In4Al2NAs5 [Pm]
functional: rev-vdW-DF2
mean atomic volume: 24.9 Å³/atom

alpha-Sn [Fd-3m], +0.8% uniaxial strain along [001]
functional: DFT-PBEsol
mean atomic volume: 34.9 Å³/atom
observed: unstrained Sn (Fd-3m): volume 34.19 Å³/atom (diffraction)

Al4P2AsSb [Amm2]
functional: DFT (LDA)
mean atomic volume: 22.6 Å³/atom

tetragonal Rh-Pt-Al compound RhPtAl2 [I4/mmm]
functional: mBEEF
mean atomic volume: 13.5 Å³/atom

Ti2Al [I4/mmm]
functional: DFT (LDA)
mean atomic volume: 15.8 Å³/atom

NbRh3Al2 [P4/mmm]
functional: DFT-PBEsol
mean atomic volume: 13.9 Å³/atom

Li2BeSi [F-43m]
functional: PET-OMAD-S (machine-learned potential)
mean atomic volume: 11.6 Å³/atom

trigonal GaAl3As2Sb2 [P3m1]
functional: MS1
mean atomic volume: 26.4 Å³/atom

orthorhombic cadmium strontium sulfide Cd2SrS3 [Immm]
functional: r2SCAN+rVV10
mean atomic volume: 22.3 Å³/atom

monoclinic mercury thallium lead bromide HgTl2PbBr4 [C2/m]
functional: DFT-PBEsol
mean atomic volume: 32.4 Å³/atom

monoclinic YScLu4Ta2O14 [C2/m]
functional: GAM
mean atomic volume: 13.1 Å³/atom

rhombohedral ytterbium bismuth telluride Yb2BiTe [R-3m]
functional: DFT-HSE06
mean atomic volume: 33.2 Å³/atom

trigonal zinc telluride ZnTe [P3m1]
functional: DFT-PBEsol
mean atomic volume: 27.9 Å³/atom
observed: ZnTe (F-43m): volume 28.08 Å³/atom (diffraction)

tetragonal ordered Sc0.75Al0.25N [I4/mmm], +1% biaxial strain in the (001) plane
functional: mBEEF
mean atomic volume: 11.0 Å³/atom

monoclinic Ge [C2/m]
functional: DFT (LDA)
mean atomic volume: 22.7 Å³/atom
observed: Ge (Fd-3m): volume 22.64 Å³/atom (298 K, diffraction)

orthorhombic Ti-Mo compound Ti3Mo [Immm]
functional: DFT (LDA)
mean atomic volume: 15.7 Å³/atom

orthorhombic Ca3SSe2 [Immm]
functional: DFT-PBEsol
mean atomic volume: 24.4 Å³/atom

cubic barium arsenide Ba2As [Fm-3m]
functional: DFT-r2SCAN
mean atomic volume: 40.3 Å³/atom
observed: Ba2As (I4/mmm): volume 38.07 Å³/atom (diffraction)

trigonal GeSe2 [P-3m1]
functional: DFT-PBEsol
mean atomic volume: 22.6 Å³/atom

hexagonal strontium copper silicide SrCuSi [P63/mmc]
functional: DFT-r2SCAN
mean atomic volume: 22.6 Å³/atom

tetragonal tantalum ruthenium silicide TaRu5Si4 [P4/mmm]
functional: optB88-vdW
mean atomic volume: 13.4 Å³/atom

tetragonal Zr-Ti-Ag compound ZrTiAg [P4/nmm]
functional: MACE-MPA-0 (machine-learned potential)
mean atomic volume: 19.3 Å³/atom

vacancy-ordered double perovskite Rb2SnCl6 [Fm-3m], -1% uniaxial strain along [001]
functional: DFT-PBEsol
mean atomic volume: 28.6 Å³/atom
observed: unstrained Rb2SnCl6 (Fm-3m): volume 28.94 Å³/atom (diffraction)

trigonal BaRhAsO6 [P312]
functional: SevenNet-0+D3(BJ) (machine-learned potential)
mean atomic volume: 14.6 Å³/atom

hexagonal calcium palladium zinc phosphide Ca2PdZnP2 [P-6m2]
functional: rVV10
mean atomic volume: 20.6 Å³/atom

monoclinic Cr-Co-Ni compound CrCo2Ni2 [C2/m]
functional: PET-OMat-S (machine-learned potential)
mean atomic volume: 10.8 Å³/atom

tetragonal cadmium selenide CdSe [P42/mnm]
functional: PET-MAD-S 1.6 (machine-learned potential)
mean atomic volume: 30.3 Å³/atom
observed: CdSe (P63mc): volume 28.05 Å³/atom (diffraction)

monoclinic ordered Sn0.25Ge0.375Si0.375 [Pm]
functional: DFT (LDA)
mean atomic volume: 24.1 Å³/atom

Mg2CdZnO4 [P-4m2], +3% biaxial strain in the (001) plane
functional: DFT-PBEsol
mean atomic volume: 12.9 Å³/atom

TaWCoRu5 [Immm]
functional: PET-OMat-S (machine-learned potential)
mean atomic volume: 14.2 Å³/atom

orthorhombic NaNO3 [Pmmn]
functional: DFT-HSE06
mean atomic volume: 12.4 Å³/atom
observed: NaNO3 (R-3c): volume 12.48 Å³/atom (293 K, diffraction)

W3MoRu2 [Cmmm]
functional: DFT-HSE06
mean atomic volume: 15.0 Å³/atom